La6MoO12 (R-3) by r2SCAN -> a-axis lattice thermal conductivity at 300 K (r2SCAN, phonon BTE) 2.81 W m⁻¹ K⁻¹, b-axis lattice thermal conductivity at 300 K from the Boltzmann transport equation with r2SCAN 2.81 W m⁻¹ K⁻¹, r2SCAN BTE lattice thermal conductivity along c at 300 K 3.69 W m⁻¹ K⁻¹, MFP below which phonons contribute 50% of κ_lat at 300 K (r²SCAN, BTE) 41.9 nm, r2SCAN-BTE orientationally averaged lattice thermal conductivity at 300 K in the isotopically pure limit 3.11 W m⁻¹ K⁻¹, relative weight of four-phonon processes in the scattering of heat-conducting phonons at 300 K (r2SCAN Boltzmann transport) 6.0 %
rhombohedral ordered GaSb0.5P0.5 (R3m) by r2SCAN (remark: without scattering by electrons) -> a-axis lattice thermal conductivity at 300 K (r2SCAN, phonon BTE) 26.37 W m⁻¹ K⁻¹, b-axis lattice thermal conductivity at 300 K from the Boltzmann transport equation with r2SCAN 26.37 W m⁻¹ K⁻¹, r2SCAN BTE lattice thermal conductivity along c at 300 K 22.61 W m⁻¹ K⁻¹, r2SCAN-BTE orientationally averaged lattice thermal conductivity at 300 K in the isotopically pure limit 25.82 W m⁻¹ K⁻¹, max. principal κ_L (300 K, BTE, r2SCAN) 26.37 W m⁻¹ K⁻¹
trigonal SrMg2Bi2 (P-3m1) by r2SCAN -> a-axis lattice thermal conductivity at 300 K (r2SCAN, phonon BTE) 5.31 W m⁻¹ K⁻¹, b-axis lattice thermal conductivity at 300 K from the Boltzmann transport equation with r2SCAN 5.31 W m⁻¹ K⁻¹, r2SCAN BTE lattice thermal conductivity along c at 300 K 4.97 W m⁻¹ K⁻¹, MFP below which phonons contribute 50% of κ_lat at 300 K (r²SCAN, BTE) 39.1 nm, r2SCAN-BTE orientationally averaged lattice thermal conductivity at 300 K in the isotopically pure limit 5.24 W m⁻¹ K⁻¹, relative weight of four-phonon processes in the scattering of heat-conducting phonons at 300 K (r2SCAN Boltzmann transport) 12.5 %
double perovskite Ca2AlNbO6 by r2SCAN -> a-axis lattice thermal conductivity at 300 K (r2SCAN, phonon BTE) 6.60 W m⁻¹ K⁻¹, b-axis lattice thermal conductivity at 300 K from the Boltzmann transport equation with r2SCAN 6.33 W m⁻¹ K⁻¹, r2SCAN BTE lattice thermal conductivity along c at 300 K 6.63 W m⁻¹ K⁻¹, MFP below which phonons contribute 50% of κ_lat at 300 K (r²SCAN, BTE) 34.1 nm, r2SCAN-BTE orientationally averaged lattice thermal conductivity at 300 K in the isotopically pure limit 6.66 W m⁻¹ K⁻¹, relative weight of four-phonon processes in the scattering of heat-conducting phonons at 300 K (r2SCAN Boltzmann transport) 6.8 %
PtSiSb (Pbca) by r²SCAN+rVV10 -> a-axis lattice thermal conductivity at 300 K (r2SCAN, phonon BTE) 21.21 W m⁻¹ K⁻¹, b-axis lattice thermal conductivity at 300 K from the Boltzmann transport equation with r2SCAN 16.05 W m⁻¹ K⁻¹, r2SCAN BTE lattice thermal conductivity along c at 300 K 12.53 W m⁻¹ K⁻¹, MFP below which phonons contribute 50% of κ_lat at 300 K (r²SCAN, BTE) 125.3 nm, r2SCAN-BTE orientationally averaged lattice thermal conductivity at 300 K in the isotopically pure limit 16.81 W m⁻¹ K⁻¹, relative weight of four-phonon processes in the scattering of heat-conducting phonons at 300 K (r2SCAN Boltzmann transport) 3.0 %
CuPt2S4 (P2/m) by r2SCAN -> a-axis lattice thermal conductivity at 300 K (r2SCAN, phonon BTE) 11.13 W m⁻¹ K⁻¹, b-axis lattice thermal conductivity at 300 K from the Boltzmann transport equation with r2SCAN 10.83 W m⁻¹ K⁻¹, r2SCAN BTE lattice thermal conductivity along c at 300 K 8.04 W m⁻¹ K⁻¹, MFP below which phonons contribute 50% of κ_lat at 300 K (r²SCAN, BTE) 117.8 nm, r2SCAN-BTE orientationally averaged lattice thermal conductivity at 300 K in the isotopically pure limit 10.31 W m⁻¹ K⁻¹, relative weight of four-phonon processes in the scattering of heat-conducting phonons at 300 K (r2SCAN Boltzmann transport) 11.3 %
Ga4SnSb2Te (I-42m) by r²SCAN+rVV10 -> a-axis lattice thermal conductivity at 300 K (r2SCAN, phonon BTE) 14.77 W m⁻¹ K⁻¹, b-axis lattice thermal conductivity at 300 K from the Boltzmann transport equation with r2SCAN 14.77 W m⁻¹ K⁻¹, r2SCAN BTE lattice thermal conductivity along c at 300 K 13.46 W m⁻¹ K⁻¹, MFP below which phonons contribute 50% of κ_lat at 300 K (r²SCAN, BTE) 190.9 nm, r2SCAN-BTE orientationally averaged lattice thermal conductivity at 300 K in the isotopically pure limit 14.59 W m⁻¹ K⁻¹, relative weight of four-phonon processes in the scattering of heat-conducting phonons at 300 K (r2SCAN Boltzmann transport) 13.1 %
CdI2-type silicon disulfide by r²SCAN+rVV10 -> a-axis lattice thermal conductivity at 300 K (r2SCAN, phonon BTE) 35.60 W m⁻¹ K⁻¹, b-axis lattice thermal conductivity at 300 K from the Boltzmann transport equation with r2SCAN 35.60 W m⁻¹ K⁻¹, r2SCAN BTE lattice thermal conductivity along c at 300 K 2.95 W m⁻¹ K⁻¹, MFP below which phonons contribute 50% of κ_lat at 300 K (r²SCAN, BTE) 30.0 nm, r2SCAN-BTE orientationally averaged lattice thermal conductivity at 300 K in the isotopically pure limit 25.05 W m⁻¹ K⁻¹, relative weight of four-phonon processes in the scattering of heat-conducting phonons at 300 K (r2SCAN Boltzmann transport) 3.4 %
orthorhombic Ce2ThO6 (Immm) by r2SCAN -> a-axis lattice thermal conductivity at 300 K (r2SCAN, phonon BTE) 9.70 W m⁻¹ K⁻¹, b-axis lattice thermal conductivity at 300 K from the Boltzmann transport equation with r2SCAN 9.45 W m⁻¹ K⁻¹, r2SCAN BTE lattice thermal conductivity along c at 300 K 8.53 W m⁻¹ K⁻¹, MFP below which phonons contribute 50% of κ_lat at 300 K (r²SCAN, BTE) 14.7 nm, r2SCAN-BTE orientationally averaged lattice thermal conductivity at 300 K in the isotopically pure limit 9.23 W m⁻¹ K⁻¹, relative weight of four-phonon processes in the scattering of heat-conducting phonons at 300 K (r2SCAN Boltzmann transport) 4.1 %
trigonal InSiTe3 (P-31m) by r²SCAN+rVV10 -> a-axis lattice thermal conductivity at 300 K (r2SCAN, phonon BTE) 2.48 W m⁻¹ K⁻¹, b-axis lattice thermal conductivity at 300 K from the Boltzmann transport equation with r2SCAN 2.48 W m⁻¹ K⁻¹, r2SCAN BTE lattice thermal conductivity along c at 300 K 0.89 W m⁻¹ K⁻¹, MFP below which phonons contribute 50% of κ_lat at 300 K (r²SCAN, BTE) 44.7 nm, r2SCAN-BTE orientationally averaged lattice thermal conductivity at 300 K in the isotopically pure limit 1.97 W m⁻¹ K⁻¹, relative weight of four-phonon processes in the scattering of heat-conducting phonons at 300 K (r2SCAN Boltzmann transport) 6.3 %; vs experimental value: InSiTe3 (P-3): thermal conductivity 0.75 W/(m K) (polycrystal, 95% dense, 295 K, laser flash)
CsAg(SeO4)2 (C2/m) by r2SCAN -> a-axis lattice thermal conductivity at 300 K (r2SCAN, phonon BTE) 0.66 W m⁻¹ K⁻¹, b-axis lattice thermal conductivity at 300 K from the Boltzmann transport equation with r2SCAN 2.43 W m⁻¹ K⁻¹, r2SCAN BTE lattice thermal conductivity along c at 300 K 0.40 W m⁻¹ K⁻¹, MFP below which phonons contribute 50% of κ_lat at 300 K (r²SCAN, BTE) 3.5 nm, r2SCAN-BTE orientationally averaged lattice thermal conductivity at 300 K in the isotopically pure limit 1.19 W m⁻¹ K⁻¹, relative weight of four-phonon processes in the scattering of heat-conducting phonons at 300 K (r2SCAN Boltzmann transport) 29.0 %
Al2SiTe (I-42d) by r2SCAN -> a-axis lattice thermal conductivity at 300 K (r2SCAN, phonon BTE) 16.20 W m⁻¹ K⁻¹, b-axis lattice thermal conductivity at 300 K from the Boltzmann transport equation with r2SCAN 16.20 W m⁻¹ K⁻¹, r2SCAN BTE lattice thermal conductivity along c at 300 K 14.81 W m⁻¹ K⁻¹, MFP below which phonons contribute 50% of κ_lat at 300 K (r²SCAN, BTE) 184.9 nm, r2SCAN-BTE orientationally averaged lattice thermal conductivity at 300 K in the isotopically pure limit 16.55 W m⁻¹ K⁻¹, relative weight of four-phonon processes in the scattering of heat-conducting phonons at 300 K (r2SCAN Boltzmann transport) 7.7 %
orthorhombic Sr2Y2O5 (Pbam) by r2SCAN -> a-axis lattice thermal conductivity at 300 K (r2SCAN, phonon BTE) 2.08 W m⁻¹ K⁻¹, b-axis lattice thermal conductivity at 300 K from the Boltzmann transport equation with r2SCAN 2.93 W m⁻¹ K⁻¹, r2SCAN BTE lattice thermal conductivity along c at 300 K 2.69 W m⁻¹ K⁻¹, MFP below which phonons contribute 50% of κ_lat at 300 K (r²SCAN, BTE) 11.7 nm, r2SCAN-BTE orientationally averaged lattice thermal conductivity at 300 K in the isotopically pure limit 2.57 W m⁻¹ K⁻¹, relative weight of four-phonon processes in the scattering of heat-conducting phonons at 300 K (r2SCAN Boltzmann transport) 9.8 %
tetragonal MgInAlS4 (I-4) by r²SCAN+rVV10 -> a-axis lattice thermal conductivity at 300 K (r2SCAN, phonon BTE) 6.58 W m⁻¹ K⁻¹, b-axis lattice thermal conductivity at 300 K from the Boltzmann transport equation with r2SCAN 6.58 W m⁻¹ K⁻¹, r2SCAN BTE lattice thermal conductivity along c at 300 K 8.80 W m⁻¹ K⁻¹, MFP below which phonons contribute 50% of κ_lat at 300 K (r²SCAN, BTE) 103.9 nm, r2SCAN-BTE orientationally averaged lattice thermal conductivity at 300 K in the isotopically pure limit 7.36 W m⁻¹ K⁻¹, relative weight of four-phonon processes in the scattering of heat-conducting phonons at 300 K (r2SCAN Boltzmann transport) 8.8 %
monoclinic CaCu2SiTeSe3 (Cm) by r2SCAN -> a-axis lattice thermal conductivity at 300 K (r2SCAN, phonon BTE) 1.14 W m⁻¹ K⁻¹, b-axis lattice thermal conductivity at 300 K from the Boltzmann transport equation with r2SCAN 1.39 W m⁻¹ K⁻¹, r2SCAN BTE lattice thermal conductivity along c at 300 K 1.21 W m⁻¹ K⁻¹, MFP below which phonons contribute 50% of κ_lat at 300 K (r²SCAN, BTE) 24.8 nm, r2SCAN-BTE orientationally averaged lattice thermal conductivity at 300 K in the isotopically pure limit 1.26 W m⁻¹ K⁻¹, Γ_4ph/Γ_total of heat-carrying phonons (r2SCAN, 300 K) 11.1 %
monoclinic Zn3TeS2 (Cc) by r2SCAN -> a-axis lattice thermal conductivity at 300 K (r2SCAN, phonon BTE) 14.67 W m⁻¹ K⁻¹, b-axis lattice thermal conductivity at 300 K from the Boltzmann transport equation with r2SCAN 12.56 W m⁻¹ K⁻¹, r2SCAN BTE lattice thermal conductivity along c at 300 K 13.84 W m⁻¹ K⁻¹, MFP below which phonons contribute 50% of κ_lat at 300 K (r²SCAN, BTE) 219.0 nm, r2SCAN-BTE orientationally averaged lattice thermal conductivity at 300 K in the isotopically pure limit 14.42 W m⁻¹ K⁻¹, relative weight of four-phonon processes in the scattering of heat-conducting phonons at 300 K (r2SCAN Boltzmann transport) 16.9 %
monoclinic BaCa5O6 (C2/m) by r2SCAN -> a-axis lattice thermal conductivity at 300 K (r2SCAN, phonon BTE) 3.07 W m⁻¹ K⁻¹, b-axis lattice thermal conductivity at 300 K from the Boltzmann transport equation with r2SCAN 2.35 W m⁻¹ K⁻¹, r2SCAN BTE lattice thermal conductivity along c at 300 K 3.33 W m⁻¹ K⁻¹, MFP below which phonons contribute 50% of κ_lat at 300 K (r²SCAN, BTE) 20.5 nm, r2SCAN-BTE orientationally averaged lattice thermal conductivity at 300 K in the isotopically pure limit 2.91 W m⁻¹ K⁻¹, relative weight of four-phonon processes in the scattering of heat-conducting phonons at 300 K (r2SCAN Boltzmann transport) 9.4 %
tetragonal CuIn2PS2 (I-4m2) by r2SCAN -> a-axis lattice thermal conductivity at 300 K (r2SCAN, phonon BTE) 8.70 W m⁻¹ K⁻¹, b-axis lattice thermal conductivity at 300 K from the Boltzmann transport equation with r2SCAN 8.70 W m⁻¹ K⁻¹, r2SCAN BTE lattice thermal conductivity along c at 300 K 6.58 W m⁻¹ K⁻¹, MFP below which phonons contribute 50% of κ_lat at 300 K (r²SCAN, BTE) 166.2 nm, r2SCAN-BTE orientationally averaged lattice thermal conductivity at 300 K in the isotopically pure limit 8.02 W m⁻¹ K⁻¹, relative weight of four-phonon processes in the scattering of heat-conducting phonons at 300 K (r2SCAN Boltzmann transport) 20.4 %
triclinic Pb8U3Te5O32 (P-1) by r2SCAN -> a-axis lattice thermal conductivity at 300 K (r2SCAN, phonon BTE) 1.49 W m⁻¹ K⁻¹, b-axis lattice thermal conductivity at 300 K from the Boltzmann transport equation with r2SCAN 1.69 W m⁻¹ K⁻¹, r2SCAN BTE lattice thermal conductivity along c at 300 K 1.50 W m⁻¹ K⁻¹, MFP below which phonons contribute 50% of κ_lat at 300 K (r²SCAN, BTE) 11.6 nm, r2SCAN-BTE orientationally averaged lattice thermal conductivity at 300 K in the isotopically pure limit 1.56 W m⁻¹ K⁻¹, relative weight of four-phonon processes in the scattering of heat-conducting phonons at 300 K (r2SCAN Boltzmann transport) 8.8 %
tetragonal Ga2GeSe (I-42d) by r2SCAN -> a-axis lattice thermal conductivity at 300 K (r2SCAN, phonon BTE) 9.96 W m⁻¹ K⁻¹, b-axis lattice thermal conductivity at 300 K from the Boltzmann transport equation with r2SCAN 9.96 W m⁻¹ K⁻¹, r2SCAN BTE lattice thermal conductivity along c at 300 K 9.67 W m⁻¹ K⁻¹, MFP below which phonons contribute 50% of κ_lat at 300 K (r²SCAN, BTE) 87.7 nm, r2SCAN-BTE orientationally averaged lattice thermal conductivity at 300 K in the isotopically pure limit 10.10 W m⁻¹ K⁻¹, relative weight of four-phonon processes in the scattering of heat-conducting phonons at 300 K (r2SCAN Boltzmann transport) 9.9 %
tetragonal ordered Mg0.4Cd0.6Se0.2S0.8 (I-4m2) by r2SCAN -> a-axis lattice thermal conductivity at 300 K (r2SCAN, phonon BTE) 8.60 W m⁻¹ K⁻¹, b-axis lattice thermal conductivity at 300 K from the Boltzmann transport equation with r2SCAN 8.60 W m⁻¹ K⁻¹, r2SCAN BTE lattice thermal conductivity along c at 300 K 5.21 W m⁻¹ K⁻¹, MFP below which phonons contribute 50% of κ_lat at 300 K (r²SCAN, BTE) 69.4 nm, r2SCAN-BTE orientationally averaged lattice thermal conductivity at 300 K in the isotopically pure limit 7.72 W m⁻¹ K⁻¹, relative weight of four-phonon processes in the scattering of heat-conducting phonons at 300 K (r2SCAN Boltzmann transport) 17.6 %
orthorhombic Nb3GaN (Cmcm) by r2SCAN (remark: without scattering by electrons; metallic, and in good metals electrons carry most of the heat; the lattice part leaves out scattering by electrons, so may be too high) -> a-axis lattice thermal conductivity at 300 K (r2SCAN, phonon BTE) 19.74 W m⁻¹ K⁻¹, b-axis lattice thermal conductivity at 300 K from the Boltzmann transport equation with r2SCAN 11.57 W m⁻¹ K⁻¹, r2SCAN BTE lattice thermal conductivity along c at 300 K 16.15 W m⁻¹ K⁻¹, r2SCAN-BTE orientationally averaged lattice thermal conductivity at 300 K in the isotopically pure limit 15.98 W m⁻¹ K⁻¹, max. principal κ_L (300 K, BTE, r2SCAN) 19.74 W m⁻¹ K⁻¹
chalcopyrite lithium aluminum telluride by r²SCAN+rVV10 -> a-axis lattice thermal conductivity at 300 K (r2SCAN, phonon BTE) 5.63 W m⁻¹ K⁻¹, b-axis lattice thermal conductivity at 300 K from the Boltzmann transport equation with r2SCAN 5.63 W m⁻¹ K⁻¹, r2SCAN BTE lattice thermal conductivity along c at 300 K 7.55 W m⁻¹ K⁻¹, MFP below which phonons contribute 50% of κ_lat at 300 K (r²SCAN, BTE) 78.2 nm, r2SCAN-BTE orientationally averaged lattice thermal conductivity at 300 K in the isotopically pure limit 6.54 W m⁻¹ K⁻¹, relative weight of four-phonon processes in the scattering of heat-conducting phonons at 300 K (r2SCAN Boltzmann transport) 15.2 %
rhombohedral LaGaO3 (R-3c) by r2SCAN -> a-axis lattice thermal conductivity at 300 K (r2SCAN, phonon BTE) 3.06 W m⁻¹ K⁻¹, b-axis lattice thermal conductivity at 300 K from the Boltzmann transport equation with r2SCAN 3.06 W m⁻¹ K⁻¹, r2SCAN BTE lattice thermal conductivity along c at 300 K 3.96 W m⁻¹ K⁻¹, MFP below which phonons contribute 50% of κ_lat at 300 K (r²SCAN, BTE) 2.7 nm, r2SCAN-BTE orientationally averaged lattice thermal conductivity at 300 K in the isotopically pure limit 3.37 W m⁻¹ K⁻¹, relative weight of four-phonon processes in the scattering of heat-conducting phonons at 300 K (r2SCAN Boltzmann transport) 18.1 %
cubic MgRh2S4 (Fd-3m) by r2SCAN -> a-axis lattice thermal conductivity at 300 K (r2SCAN, phonon BTE) 24.26 W m⁻¹ K⁻¹, b-axis lattice thermal conductivity at 300 K from the Boltzmann transport equation with r2SCAN 24.26 W m⁻¹ K⁻¹, r2SCAN BTE lattice thermal conductivity along c at 300 K 24.26 W m⁻¹ K⁻¹, MFP below which phonons contribute 50% of κ_lat at 300 K (r²SCAN, BTE) 171.5 nm, r2SCAN-BTE orientationally averaged lattice thermal conductivity at 300 K in the isotopically pure limit 24.52 W m⁻¹ K⁻¹, relative weight of four-phonon processes in the scattering of heat-conducting phonons at 300 K (r2SCAN Boltzmann transport) 3.0 %
orthorhombic strontium metavanadate (Pnma) by r2SCAN -> a-axis lattice thermal conductivity at 300 K (r2SCAN, phonon BTE) 2.30 W m⁻¹ K⁻¹, b-axis lattice thermal conductivity at 300 K from the Boltzmann transport equation with r2SCAN 6.58 W m⁻¹ K⁻¹, r2SCAN BTE lattice thermal conductivity along c at 300 K 1.75 W m⁻¹ K⁻¹, MFP below which phonons contribute 50% of κ_lat at 300 K (r²SCAN, BTE) 12.2 nm, r2SCAN-BTE orientationally averaged lattice thermal conductivity at 300 K in the isotopically pure limit 3.56 W m⁻¹ K⁻¹, relative weight of four-phonon processes in the scattering of heat-conducting phonons at 300 K (r2SCAN Boltzmann transport) 6.3 %
rhombohedral La3YO6 (R-3) by r2SCAN -> a-axis lattice thermal conductivity at 300 K (r2SCAN, phonon BTE) 7.62 W m⁻¹ K⁻¹, b-axis lattice thermal conductivity at 300 K from the Boltzmann transport equation with r2SCAN 7.62 W m⁻¹ K⁻¹, r2SCAN BTE lattice thermal conductivity along c at 300 K 6.59 W m⁻¹ K⁻¹, MFP below which phonons contribute 50% of κ_lat at 300 K (r²SCAN, BTE) 92.8 nm, r2SCAN-BTE orientationally averaged lattice thermal conductivity at 300 K in the isotopically pure limit 7.28 W m⁻¹ K⁻¹, relative weight of four-phonon processes in the scattering of heat-conducting phonons at 300 K (r2SCAN Boltzmann transport) 3.0 %
tetragonal Sr2Ca2Bi2O (I4/mmm) by r2SCAN -> a-axis lattice thermal conductivity at 300 K (r2SCAN, phonon BTE) 3.32 W m⁻¹ K⁻¹, b-axis lattice thermal conductivity at 300 K from the Boltzmann transport equation with r2SCAN 3.32 W m⁻¹ K⁻¹, r2SCAN BTE lattice thermal conductivity along c at 300 K 1.24 W m⁻¹ K⁻¹, MFP below which phonons contribute 50% of κ_lat at 300 K (r²SCAN, BTE) 25.7 nm, r2SCAN-BTE orientationally averaged lattice thermal conductivity at 300 K in the isotopically pure limit 2.63 W m⁻¹ K⁻¹, relative weight of four-phonon processes in the scattering of heat-conducting phonons at 300 K (r2SCAN Boltzmann transport) 16.6 %
stannite-type Cu2ZnSiTe4 by r2SCAN -> a-axis lattice thermal conductivity at 300 K (r2SCAN, phonon BTE) 8.95 W m⁻¹ K⁻¹, b-axis lattice thermal conductivity at 300 K from the Boltzmann transport equation with r2SCAN 8.95 W m⁻¹ K⁻¹, r2SCAN BTE lattice thermal conductivity along c at 300 K 7.13 W m⁻¹ K⁻¹, MFP below which phonons contribute 50% of κ_lat at 300 K (r²SCAN, BTE) 137.2 nm, r2SCAN-BTE orientationally averaged lattice thermal conductivity at 300 K in the isotopically pure limit 8.56 W m⁻¹ K⁻¹, relative weight of four-phonon processes in the scattering of heat-conducting phonons at 300 K (r2SCAN Boltzmann transport) 15.1 %
cubic ordered In0.875Al0.125P (F-43m) by r²SCAN+rVV10 -> a-axis lattice thermal conductivity at 300 K (r2SCAN, phonon BTE) 35.25 W m⁻¹ K⁻¹, b-axis lattice thermal conductivity at 300 K from the Boltzmann transport equation with r2SCAN 35.25 W m⁻¹ K⁻¹, r2SCAN BTE lattice thermal conductivity along c at 300 K 35.25 W m⁻¹ K⁻¹, MFP below which phonons contribute 50% of κ_lat at 300 K (r²SCAN, BTE) 487.0 nm, r2SCAN-BTE orientationally averaged lattice thermal conductivity at 300 K in the isotopically pure limit 35.72 W m⁻¹ K⁻¹, relative weight of four-phonon processes in the scattering of heat-conducting phonons at 300 K (r2SCAN Boltzmann transport) 18.4 %
monoclinic Er5Rh2O12 (C2/m) by r2SCAN (remark: without scattering by electrons or spins) -> a-axis lattice thermal conductivity at 300 K (r2SCAN, phonon BTE) 7.31 W m⁻¹ K⁻¹, b-axis lattice thermal conductivity at 300 K from the Boltzmann transport equation with r2SCAN 10.14 W m⁻¹ K⁻¹, r2SCAN BTE lattice thermal conductivity along c at 300 K 6.29 W m⁻¹ K⁻¹, r2SCAN-BTE orientationally averaged lattice thermal conductivity at 300 K in the isotopically pure limit 8.05 W m⁻¹ K⁻¹, max. principal κ_L (300 K, BTE, r2SCAN) 10.14 W m⁻¹ K⁻¹
hexagonal ScAlCO (P6_3mc) by r2SCAN -> a-axis lattice thermal conductivity at 300 K (r2SCAN, phonon BTE) 27.71 W m⁻¹ K⁻¹, b-axis lattice thermal conductivity at 300 K from the Boltzmann transport equation with r2SCAN 27.71 W m⁻¹ K⁻¹, r2SCAN BTE lattice thermal conductivity along c at 300 K 23.79 W m⁻¹ K⁻¹, MFP below which phonons contribute 50% of κ_lat at 300 K (r²SCAN, BTE) 55.5 nm, r2SCAN-BTE orientationally averaged lattice thermal conductivity at 300 K in the isotopically pure limit 26.43 W m⁻¹ K⁻¹, relative weight of four-phonon processes in the scattering of heat-conducting phonons at 300 K (r2SCAN Boltzmann transport) 3.4 %